orthorhombic iron disilicide was studied in DFT (PBEsol), where its V/N equals 12.2 Å³ per atom. In the lab, it shows a volume of 12.54 Å³/atom (diffraction). triclinic C$_{7}$H$_{3}$ClN$_{2}$O$_{2}$ (P$\bar{1}$) ((001) plane strained biaxially by +0.75%) was studied in r2SCAN+D3(BJ), where its directional harmonic mean hole mass ⟨1/m$_{h}$*⟩⁻¹ equals 3.539 m_e, its strain-induced change in total energy equals 0.086 meV atom⁻¹ and its mean biaxial stress (tension positive) equals 0.137 GPa. V2Rh3Pt (Cmmm) (+3% shear strain between [010] and [001]) was studied in r2SCAN meta-GGA, where its ⟨d$_{NN}$⟩ equals 2.619 Å, its shortest center-to-vertex distance in the Pt coordination polyhedron equals 2.674 Å and its maximum distance from Pt to its first-shell neighbors equals 2.715 Å. Within r2SCAN meta-GGA, Ag3Au3In2 (C2) (+3% biaxial strain in the (001) plane) is found to have a V/N of 18.7 Å³ per atom. Within DFT (PBEsol), tetragonal AsCaMn (P4/nmm) (P = 4.5 GPa) is found to have a transverse acoustic velocity v$_{T}$ in polycrystalline form of 3.208 km s⁻¹ and a θ$_{D}$^el of 409.8 K. Within SevenNet-0 (machine-learned potential), Rh3NiAl4 (P4/mmm) is found to have an elastic stiffness constant C$_{44}$ of 52.13 GPa, a Hill-averaged Poisson ratio of 0.405, a v$_{L}$ (polycrystal) of 5.491 km s⁻¹, a transverse acoustic velocity v$_{T}$ in polycrystalline form of 2.193 km s⁻¹ and a θ$_{D}$^el of 312.8 K. Within DFT-LDA, triclinic Ge$_{3}$Se$_{12}$Sn$_{2}$Zr (P1) is found to have a calculated lowest direct bandgap of 1.161 eV. rhombohedral Cd$_{3}$HgSe$_{5}$Sn (R3m) was studied in r2SCAN meta-GGA, where its V/N equals 24.0 Å³ per atom. Within r2SCAN meta-GGA, rhombohedral BaCd$_{2}$Sr (R3m) is found to have an elastic stiffness constant C$_{13}$ of 8.92 GPa, an elastic stiffness constant C$_{33}$ of 12.78 GPa, an elastic stiffness constant C$_{44}$ of 5.61 GPa, a Hill-averaged Poisson ratio of 0.271, a v$_{L}$ (polycrystal) of 2.436 km s⁻¹ and a transverse acoustic velocity v$_{T}$ in polycrystalline form of 1.365 km s⁻¹. Within rVV10, monoclinic Br$_{3}$CF$_{3}$Ge (C2/m) is found to have a V/N of 23.7 Å³ per atom. monoclinic tristrontium tungstate (C2/m) was studied in WC, where its directional harmonic mean hole mass ⟨1/m$_{h}$*⟩⁻¹ equals 2.550 m_e. Within LAK, cubic GaNb$_{6}$Pd (Pm$\bar{3}$) (remark: doubtful: it includes the strain energy of another functional's geometry) is found to have a ΔH$_{f}$ of -0.12 eV per atom. Within DFT (PBEsol), LaSc2ZnN (No. 123) is found to have a compression modulus of 90 GPa. fergusonite yttrium niobate (+3.38% [100]/[010] shear strain) was studied in HSE06 hybrid DFT, where its electron effective mass m* equals 1.29 m_e. V6Ru7 (R-3m) (+1.5% uniaxial strain along [0001], other dimensions held) was studied in DFT (PBEsol), where its calculated energy gap equals 0.00 eV. Within AM05, cubic C$_{3}$Sc$_{4}$ (I$\bar{4}$3d) is found to have a calculated lowest direct bandgap of 0.280 eV.